First-principles data

[DFT (PBEsol)] BaVAsO6 in P312: formation energy = -2.15 eV per atom
[DFT-LDA] Hf2ZrMoO8 in P-42m (remark: doubtful: it includes the strain energy of another functional's geometry): formation energy = -3.37 eV per atom
[r2SCAN meta-GGA] In₂BiS in P4/mmm: formation energy = -0.24 eV per atom
[rev-vdW-DF2] laitakarite (Bi₄Se₃): formation energy = -0.28 eV per atom
[r2SCAN meta-GGA] PdCoAu₆ in I4/mmm (remark: doubtful: it includes the strain energy of another functional's geometry): formation energy = 0.06 eV per atom
[AM05] CoNi2In3 in P-3m1: formation energy = -0.06 eV per atom
[optB86b-vdW] LaZnAl₂Si in I4mm (remark: doubtful: it includes the strain energy of another functional's geometry): formation energy = -0.47 eV per atom
[DFT (PBEsol)] TiPd₃ in Pmmn: formation energy = -0.64 eV per atom [experimental value: TiPd3 (P63/mmc): formation enthalpy -260 kJ/mol]